[GGA-PBE] RuIr(0001) slab (space group P3̄m1, #164), slab thickness = 8.6 Å: density of electronic states g(E) within roughly 0.2 eV on either side of the Fermi level = 0.913 states/eV per atom
[GGA-PBE] cubic argentous oxide(111) slab, slab thickness = 11.1 Å: theoretical minimum direct band gap = 0.351 eV; vs experimental value: bulk Ag2O (Pn-3m): band gap = 1.2 eV
[B3LYP] zincblende indium monoantimonide (space group F4̄3m, #216), As substitutional on Sb, site fraction 1/16 (remark: doubtful: the run may have ended in a false, metastable or unconverged electronic or spin state): theoretical maximum bandgap in the neighbourhood of the Fermi energy = 0.375 eV, theoretical energy separation between the highest filled and lowest empty states = 0.375 eV; vs experimental value: undoped InSb (sphalerite, F-43m): band gap = 0.17 eV (300 K, direct)
[GGA-PBEsol] Y₂Al₃SnSi(010) slab (space group Cm, #8), slab thickness = 6.2 Å: surface energy per unit area = 1.23 J/m^2
[PW91] LaYO₃ (lanthanum yttriate) (space group P3m1, #156), (112̄0) surface, slab thickness = 5.7 Å: E_vac − E_CBM = 0.60 eV
[PET-OMAD-S+D3(BJ) (machine-learned potential)] Cu₄Br₃Cl (space group P4̄3m, #215): incompressibility = 63 GPa
[GGA-PBE] TaNbW3 (space group I4mm), (110) surface, 9.1 Å film: workfunction = 4.65 eV
[HSE06@PBE] BiSbI₆ (space group P312, #149), freestanding sheet, thickness of 2 layers: valence band maximum below the vacuum level = 6.53 eV
[GGA-PBEsol] MgCd2ZnO4 (space group Pmmm) (remark: doubtful: the cell and its end members may not have kept one structure): Mg₃ZnO₄–Cd₃ZnO₄ mixing energy (Pmmm endmembers as reference) = 89.45 meV atom⁻¹
[GGA-PBEsol] Hg₄TeS₃ (space group P4̄3m, #215), neutral vacancy on the S sublattice, 32 atoms/cell: average outward breathing displacement of the defect's nearest neighbours = 0.118 Å, greatest distance moved by any host atom = 0.792 Å
[PET-MAD-S 1.6 (machine-learned potential)] Al₄P₃As (space group Cm, #8): mean atomic volume = 21.1 Å3/atom
[GGA-PBEsol] MoSi2-type Hf₂Cu (remark: doubtful: it includes the strain energy of another functional's geometry): enthalpy of formation = -0.16 eV per atom
[GGA-PBEsol] PbGe3O8 (space group Immm), Ga substituting for Ge (site 2 of 2), 1 in 6: theoretical maximum bandgap in the neighbourhood of the Fermi energy = 0.526 eV, theoretical energy separation between the highest filled and lowest empty states = 0.000 eV
[DFT-LDA] 1T-platinum ditelluride, neutral Pt self-interstitial, 27-atom simulation cell, Te-rich chemical potentials (remark: doubtful: it includes the strain energy of another functional's geometry): formation enthalpy = 2.24 eV
[GGA-PBEsol] SnSi₃(010) slab (space group Fmm2, #42), H-terminated 9.6 Å slab: E_vac − E_CBM = 3.83 eV
[r²SCAN] FeSbO₄ (ferric antimonate) (space group F222, #22), neutral vacancy on the O sublattice (next to 2 Fe and 1 Sb), 36 atoms/cell: total spin magnetic moment of the cell = 0.000 μB, maximum local spin moment = 3.827 μB
[PBE+D3(BJ)] HfSTe (space group C2/m, #12): theoretical VBM–CBM gap = 0.00 eV
[HSE06@PBE] InAl₂Sb₃ (space group P3m1, #156): theoretical minimum direct band gap = 1.269 eV
[GGA-PBEsol] ZnFe2O4 (space group I41/amd): maximum local spin moment = 3.728 μB; vs experimental value: ZnFe2O4 (Fd-3m): ordered moment = 3 μB (single crystal, for Fe, 6 K, single-crystal neutron diffraction)
[GGA-PBEsol] Al₅In₂GaAs₈ (space group I4̄m2, #119): mean atomic volume = 24.0 Å3/atom
[vdW-DF-C09] Sr3VRuO7 (space group I4mm): density of electronic states g(E) within roughly 0.4 eV on either side of the Fermi level = 0.434 states/eV per atom, maximum local spin moment = 0.000 μB
[GGA-PBE] Ge7Si5 (space group P3m1), B substituting for Si (site 2 of 5), 1 in 15: a = 3.957 Å, length of lattice vector c = 19.33 Å, average nearest-neighbor distance at the 4-coordinate dopant site = 2.156 Å, ΔV_atom/V_atom = -2.399 %
[GGA-PBEsol] Ag10P2S8I3Cl (space group Cm): mass per unit volume = 5.655 g/cm³, mean nearest-neighbour distance = 2.365 Å, a = 12.84 Å, unit-cell parameter b = 14.92 Å, length of lattice vector c = 6.411 Å, lattice angle β of the conventional cell = 119.9 deg
[GGA-PBEsol] AgAl₃(001) slab (space group C2/m, #12), slab thickness = 9.6 Å: mean nearest-neighbour distance = 2.719 Å, film thickness t from the outermost nuclear positions = 8.376 Å, minimum interatomic distance = 2.662 Å